Benchmark for Sb2AsS2 (C2/m)

### Density
| source | value | notes |
|---|---|---|
| r2SCAN+D4 | 5.15 g/cm³ | calculated |
| optB86b-vdW | 5.23 g/cm³ | calculated |
| rev-vdW-DF2 | 5.2 g/cm³ | calculated |
| GGA-PBEsol | 5.468 g/cm³ | calculated |
| GGA-PBE | 4.95 g/cm³ | calculated |
| r2SCAN+rVV10 | 5.18 g/cm³ | calculated |
| HSE06+D3 | 5.65 g/cm³ | calculated |
| r²SCAN | 4.98 g/cm³ | calculated |
| r2SCAN+D3(BJ) | 5.216 g/cm³ | calculated |
| measured | 5.21 g/cm³ | pääkkönenite, X-ray density |

### Volume
| source | value | notes |
|---|---|---|
| PET-OMAD-S (machine-learned potential) | 23.38 Å³/atom | calculated |
| r2SCAN+D3(BJ) | 24.44 Å³/atom | calculated |
| r2SCAN+rVV10 | 24.54 Å³/atom | calculated |
| LDA | 22.88 Å³/atom | calculated |
| SCAN+rVV10 | 24.48 Å³/atom | calculated |
| HSE06+D3 | 24.05 Å³/atom | calculated |
| optB86b-vdW | 24.25 Å³/atom | calculated |
| rev-vdW-DF2 | 24.24 Å³/atom | calculated |
| rVV10 | 25.68 Å³/atom | calculated |
| GGA-PBEsol | 23.23 Å³/atom | calculated |
| GGA-PBE | 25.66 Å³/atom | calculated |
| r²SCAN | 25.53 Å³/atom | calculated |
| HSE06+D3(BJ) | 22.49 Å³/atom | calculated |
| r2SCAN+D4 | 24.69 Å³/atom | calculated |
| measured | 24.04 Å³/atom | diffraction |